According to PET-OMAD-S (machine-learned potential), antifluorite Mg2Sn (Fm-3m) (at 1.5 GPa) (remark: without LO-TO splitting) has a highest zone-center phonon of 220 cm⁻¹. Experiment gives Mg2Sn (antifluorite, Fm-3m) at ambient pressure a highest zone-centre phonon of 221 cm⁻¹ (ceramic, 300 K, Raman spectroscopy).
According to PBE, CsCl-type AuZn (+1% uniaxial deformation along [111]) (remark: without LO-TO splitting) has a highest zone-center phonon of 150 cm⁻¹.